Simulation summary

Calculations on monoclinic In2GaAlO6 (Cm, monoclinic) with optB88-vdW (remark: doubtful: it includes the strain energy of another functional's geometry) yield a formation energy of -2.2 eV per atom. Experimentally, LaGa2 (P6/mmm) has a volume of 23.79 Å³/atom (diffraction). Calculations on hexagonal LaGa2 (P6/mmm, hexagonal) with LDA yield a volume of 23 Å³ per atom. With SevenNet-l3i5+D3(BJ) (machine-learned potential), we obtain for tetragonal K2CdF2Br2 (P4/mmm, tetragonal) (remark: without LO-TO splitting) a highest zone-center phonon frequency of 348 cm⁻¹. Experiment gives Si (Fd-3m) a bulk modulus of 99 GPa (experimental reference value). Calculations on Si with Tersoff (force field) yield a bulk modulus of 99 GPa. Calculations on tetragonal Mg2SnCdS4 (P4/mmm, tetragonal) with PBE yield a density of states within about 0.2 eV of the Fermi level of 0.073 states/eV per atom. Calculations on monoclinic GaAl2P2As (Cm, monoclinic) with SevenNet-l3i5 (machine-learned potential) (remark: without LO-TO splitting) yield a highest zone-center phonon frequency of 405 cm⁻¹. Measurements on LaNbO4 (monoclinic fergusonite, C2/c) at ambient pressure find a highest zone-centre phonon of 803.4 cm⁻¹ (powder, 300 K, Raman spectroscopy). With PET-MAD-S 1.6 (machine-learned potential), we obtain for LaNbO4 (I41/a) (at 9 GPa) (remark: without LO-TO splitting) a highest zone-center phonon frequency of 778 cm⁻¹. Calculations on a sheet of Sn2SbPCl2 (on the lattice of Sn2AsPCl2) with PBEsol (remark: doubtful) yield an ionization potential of 4.7 eV. With PBE, we obtain for BiScO3 (R3c) a density of 7.103 g/cm³, a mean distance to the nearest neighbour of 2.120 Å, a lattice constant a of 5.783 Å, a lattice constant c of 14.62 Å and a mean distance from the Sc site to its 6 nearest neighbours of 2.146 Å. Calculations on monoclinic TaNb2Bi3 (Cm, monoclinic) with PBE yield a formation energy of 0.4 eV per atom. With LDA, we obtain for orthorhombic GeSiO4 (Cmmm, orthorhombic) a volume of 8 Å³ per atom. In experiments on MoSSe (P3m1), the optical gap is 1.68 eV (film, 1 layer, photoluminescence). With PBE+D3(BJ), we obtain for 3R-MoSSe (R3m, rhombohedral) a theoretical band gap of 0.7 eV. Calculations on tetragonal Mn2Au3Ni3 (P-4m2, tetragonal) (in the unit cell of Mn2Pd3Ni3) with LDA yield a largest spin moment on one atom of 3.556 μB. With LDA, we obtain for TaNb2C3 (Immm) (+2% biaxial strain in the (001) plane) (remark: without LO-TO splitting) a highest zone-center phonon frequency of 648 cm⁻¹. Calculations on CuAlCr4S8 (F-43m) with PW91 yield a net magnetic moment of 0.9 μB per atom. Calculations on monoclinic HfSnP2I2 (Pm, monoclinic) with PBE+D3(BJ) yield a density of states within about 0.2 eV of the Fermi level of 0.321 states/eV per atom. Calculations on trigonal Mg5HgSe5Te (P3m1, trigonal) with WC yield a hole mass (harmonic mean over directions) of 0.423 m_e. With MACE-MPA-0 (machine-learned potential), we obtain for rhombohedral AuGaSe2 (R3m, rhombohedral) an elastic constant C44 of 5.03 GPa, a Poisson's ratio (Hill average) of 0.386, a longitudinal speed of sound in a polycrystal of 2.604 km/s, a transverse speed of sound in a polycrystal of 1.122 km/s and an elastic Debye temperature of 125.2 K. Calculations on Mn2SnTiO6 (R3) with mBJ yield a net magnetic moment of 0.0 μB per atom. With MACE-MPA-0 (machine-learned potential), we obtain for cubic ReO3 (Pm-3m, cubic) (ε_[001] = -1%, uniaxial) a lowest optical phonon at the zone centre (negative if imaginary) of 219.5 cm⁻¹. Calculations on orthorhombic Y3BiO4Se2 (Amm2, orthorhombic) (+1% biaxial strain in (010), no Poisson relaxation) with revPBE (remark: doubtful: the k-points may have missed a band edge, or a crossing of bands) yield a hole mass (harmonic mean over directions) of 0.725 m_e. Calculations on InGa5As2N8 (P-42m) with r²SCAN yield a volume of 13 Å³ per atom. Calculations on orthorhombic Ta2Mo2GeSi7 (Imm2, orthorhombic) with PBEsol yield a theoretical band gap of 0.0 eV. With PBEsol, we obtain for CsCdBr3 (P63/mmc) (remark: without LO-TO splitting) a highest zone-center phonon frequency of 181 cm⁻¹. In experiments on unstrained Pd2As (Cmc21), the volume is 14.98 Å³/atom (diffraction). Calculations on orthorhombic Pd2As (Cmc2_1, orthorhombic) (ε_biax = -0.75% in the (001) plane) with SevenNet-0 (machine-learned potential) yield a volume of 16 Å³ per atom. With r²SCAN, we obtain for CdHgSTe (P3m1) a lowest optical phonon at the zone centre (negative if imaginary) of 20.31 cm⁻¹. Calculations on rhombohedral ScBi2FeO6 (R3, rhombohedral) (ε_biax = -0.5% in the (0001) plane) with PET-OMat-S (machine-learned potential) yield a volume of 13 Å³ per atom. Calculations on monoclinic ZrPtSe4 (C2/m, monoclinic) with rev-vdW-DF2 yield a formation energy of -0.8 eV per atom. Calculations on RuO2 (I41/amd) with GFN1-xTB (tight binding) yield an energy relative to the rutile structure of 173.0 meV/atom. With PBE, we obtain for trigonal WSiC2 (P3m1, trigonal) a density of states within about 0.2 eV of the Fermi level of 0.273 states/eV per atom and a mean Fermi velocity of 4.541 10⁵ m/s. With PBEsol+SOC, we obtain for tetragonal CsKBrI (P4mm, tetragonal) (remark: doubtful) a hole mass (harmonic mean over directions) of 1.160 m_e. With PBE, we obtain for monoclinic Ti3PtSi4 (P2_1/m, monoclinic) (ε_[100] = +2.4%, uniaxial) a theoretical band gap of 0.0 eV.